First-principles data

[MACE-MPA-0+D3(BJ) (machine-learned potential)] Bi2SeTe2 [R3m, no. 160]: V/N = 32 Å3/atom
[DFT-PBEsol] scandium sesquitelluride (Sc2Te3) [C2/c, no. 15], +2% biaxial strain in the (001) plane: V/N = 26 Å3/atom [expt.: unstrained Sc2Te3 (Fddd): volume = 29.41 Å³/atom (298 K, diffraction)]